We ran r²SCAN+D3(BJ)-ATM on Sr2ZnO2ClBr in I4mm and found that its volume is 18.8 Å³/atom.
When Cr₇Ge in No. 200 is calculated with HISS, the volume is 11.3 Å³/atom.
When CdLaYAl in No. 216 is calculated with rev-vdW-DF2, the volume is 27.0 Å³/atom.
We ran r²SCAN+SOC on CuAl₅ in No. 47 and found that its volume is 15.1 Å³/atom.
We ran hybrid DFT (HSE06) on HfNb₂Ru₃ in No. 123 and found that its volume is 16.0 Å³/atom.
We ran HISS on ScNbMoGa in P4mm (+1% biaxial strain in the (110) plane) and found that its volume is 17.7 Å³/atom.
When Pb₂MnO₂Cl₂ in No. 139 is calculated with rVV10, the volume is 19.4 Å³/atom.
We ran DFT (LDA) on GePbSi2C3Sn in Cm and found that its volume is 15.1 Å³/atom.
We ran hybrid DFT (HSE06) on Ac₂O₃ in No. 164 and found that its volume is 18.2 Å³/atom. When it is measured, the volume is 18.16 Å³/atom (diffraction).
When Ga₃BNAs₃ in No. 38 is calculated with DFT (r2SCAN), the volume is 17.3 Å³/atom.
We ran MEAM (force field) on PdCu2 in C2/m (-1.2% uniaxial strain along [100]) and found that its volume is 12.2 Å³/atom.
We ran DFT (r2SCAN) on BAl₃P₃As in No. 6 and found that its volume is 18.8 Å³/atom.
We ran SevenNet-l3i5 (machine-learned potential) on La₂Cu₃Si in No. 25 and found that its volume is 21.2 Å³/atom.
When ordered Sr₀.₅Ca₀.₅PbTe₀.₅Se₁.₅ in No. 6 is calculated with PET-OMat-S (machine-learned potential), the volume is 31.2 Å³/atom.
When MgHgTe2 in Pmn21 is calculated with BLYP, the volume is 37.9 Å³/atom.
When YRuAl in No. 187 is calculated with DFT (r2SCAN), the volume is 19.7 Å³/atom.
We ran rev-vdW-DF2 on ordered In₀.₆Ga₀.₂Al₀.₂P in No. 8 (at a pressure of 6 GPa) and found that its volume is 22.3 Å³/atom.
When WTiSiGe₃ in No. 38 is calculated with DFT (PBEsol), the volume is 14.8 Å³/atom.
We ran hybrid DFT (HSE06) on SrHgF₄ in No. 123 and found that its volume is 15.4 Å³/atom.
When BeSe in No. 136 is calculated with BEEF-vdW, the volume is 18.4 Å³/atom.
When CoSn₂ in No. 140 is calculated with vdW-DF3-opt1, the volume is 18.1 Å³/atom. Experimentally, it has a volume of 18.42 Å³/atom (diffraction).
When Sc2Ni2GeSi in P-6m2 is calculated with DFT (r2SCAN), the volume is 15.2 Å³/atom.
When Ca₂YMg₃ in No. 123 is calculated with optB88-vdW, the volume is 29.2 Å³/atom.
We ran r²SCAN+D3(BJ) on SnPtS₃Se in No. 8 and found that its volume is 22.2 Å³/atom.
We ran DFT (r2SCAN) on K4HClBr2 in P2/m (+0.75% biaxial strain in the (001) plane) and found that its volume is 32.3 Å³/atom.
We ran DFT (r2SCAN) on MgLa₂TlN in No. 123 and found that its volume is 24.0 Å³/atom.
We ran SOGGA on Ba₂RhCu₂ in No. 166 and found that its volume is 29.6 Å³/atom.
We ran hybrid DFT (HSE06) on VPt3 in Pm-3m and found that its volume is 14.9 Å³/atom. In the lab, it shows a volume of 14.59 Å³/atom (diffraction).
When MgYAu₂Zn₂ in No. 164 is calculated with DFT (r2SCAN), the volume is 18.9 Å³/atom.
We ran vdW-DF3-opt2 on CsScS₂ in No. 194 and found that its volume is 25.2 Å³/atom.
When 1T-TiS2 in P-3m1 is calculated with DFT (LDA), the volume is 17.3 Å³/atom. As measured, it has a volume of 19.14 Å³/atom (diffraction).
We ran hybrid DFT (HSE06) on KCoO₂ in No. 129 (+2% (001) biaxial strain) (remark: not the ground state) and found that its volume is 14.8 Å³/atom. Experimentally, unstrained KCoO2 (P4/nmm) has a volume of 14.36 Å³/atom (diffraction).